Simulation summary

S<sub>3</sub>Se<sub>2</sub>Sn<sub>3</sub>Te (P3m1), +1.6% biaxial strain in the (0001) plane, other dimensions held / r2SCAN+D3(BJ) / calculated E<sub>g</sub>: 0.00 eV
Ag<sub>4</sub>ScSr<sub>2</sub>YZn<sub>4</sub> (C2/m) / HSE / calculated E<sub>g</sub>: 0.00 eV
KInC2O6 (R-3) / mBJ / calculated E<sub>g</sub>: 5.89 eV
GaPd<sub>6</sub>Zr (Amm2), +0.5% biaxial strain in the (001) plane / HSE / calculated E<sub>g</sub>: 0.00 eV
C<sub>4</sub>H<sub>10</sub>NO<sub>5</sub>Re (Pca2<sub>1</sub>), at 1.5 GPa / HSEsol+SOC / calculated E<sub>g</sub>: 5.18 eV
Co<sub>2</sub>HfMoSi<sub>4</sub> (Pmmm) / rMS-RPBEl / calculated E<sub>g</sub>: 0.00 eV
AsCoO<sub>4</sub> (C2/m) / rev-vdW-DF2 (remark: doubtful: two programs disagree under rev-vdW-DF2) / calculated E<sub>g</sub>: 1.12 eV
AgAu<sub>3</sub>Ga<sub>4</sub>O<sub>8</sub> (R-3m), on the lattice of AgAu3In4O8 / GW (G0W0@r2SCAN) / calculated E<sub>g</sub>: 0.97 eV
Np<sub>3</sub>Te<sub>4</sub> (I-43d) / DFT-LDA / calculated E<sub>g</sub>: 0.00 eV
Al<sub>3</sub>Co<sub>3</sub>CuIr (P4mm) / BLYP / calculated E<sub>g</sub>: 0.00 eV
MnNaO<sub>2</sub> (P2/c), -0.75% uniaxial strain along [001] / r²SCAN / calculated E<sub>g</sub>: 1.71 eV
Ba<sub>2</sub>S<sub>3</sub>Zn (Pnma) / HISS / calculated E<sub>g</sub>: 3.30 eV [expt.: band gap = 3.18 eV (powder, optical absorption spectrum)]
Ba<sub>4</sub>PRh (C2/m), +0.8% biaxial strain in the (001) plane / r²SCAN / calculated E<sub>g</sub>: 0.00 eV
Fe2Pt3Pd7 (C2/m), +1.8% shear strain between [010] and [100] / HSE / calculated E<sub>g</sub>: 0.00 eV
fluorite-type AuIn<sub>2</sub>, -1.5% biaxial strain in the (110) plane / WC / calculated E<sub>g</sub>: 0.00 eV [expt.: unstrained AuIn2 (Fm-3m): band gap = 0 eV (a metal, no gap)]
C<sub>6</sub>H<sub>4</sub>BrNO (P2<sub>1</sub>), at 4 GPa / r2SCAN+D3(BJ) / calculated E<sub>g</sub>: 1.00 eV
Al<sub>2</sub>GaNi<sub>3</sub>Zr<sub>3</sub> (Amm2), on the lattice of Zr3Pt3Al2Ga / PBEsol+DMFT / calculated E<sub>g</sub>: 0.00 eV
Ca<sub>3</sub>In<sub>3</sub>O<sub>14</sub>Sn<sub>2</sub>V (P321) / rSCAN / calculated E<sub>g</sub>: 1.84 eV
Ag<sub>4</sub>SrZn (P-6m2), +3% biaxial strain in the (0001) plane, other dimensions held / HSE / calculated E<sub>g</sub>: 0.00 eV
Ag2BiGaS4 (I-42m) / MVS / calculated E<sub>g</sub>: 1.05 eV
C<sub>14</sub>H<sub>12</sub>Br<sub>4</sub> (P-1) / HSE06+D3 / calculated E<sub>g</sub>: 3.39 eV
Al<sub>2</sub>CoIr (P4/mmm), +3% biaxial strain in the (001) plane, other dimensions held / HSE / calculated E<sub>g</sub>: 0.00 eV
Er2CuO4 (I4/mmm) / r²SCAN / calculated E<sub>g</sub>: 0.00 eV
O<sub>3</sub>Y<sub>2</sub> (Pbcn) / GGA-PBEsol / calculated E<sub>g</sub>: 4.28 eV [expt.: O3Y2 (cubic, Ia-3): band gap = 5.6 eV]
BGaIn<sub>2</sub>N<sub>4</sub> (I-42m) / HSE / calculated E<sub>g</sub>: 1.72 eV
AgCl<sub>6</sub>Fr<sub>2</sub> (Fm-3m), at 6 GPa / HSE / calculated E<sub>g</sub>: 0.00 eV
Nb3Ni2 (P63/mmc), +1.12% shear strain between [11-20] and [0001] / HSE / calculated E<sub>g</sub>: 0.00 eV
Mg<sub>2</sub>Rh<sub>4</sub>Si<sub>3</sub>SnY<sub>2</sub> (C2/m), P-1 order with 46% unlike pairs / HSE / calculated E<sub>g</sub>: 0.00 eV
Br<sub>6</sub>In<sub>2</sub>KSc (R3), at 6 GPa / GW (G0W0@PBEsol) / calculated E<sub>g</sub>: 3.80 eV
Nb<sub>6</sub>PbS<sub>16</sub> (Amm2) / optB86b-vdW / calculated E<sub>g</sub>: 0.00 eV
InO<sub>4</sub>V-III / PBEsol+DMFT / calculated E<sub>g</sub>: 4.07 eV
In<sub>4</sub>S<sub>2</sub>SeTe (P1) / PBEsol0 / calculated E<sub>g</sub>: 2.00 eV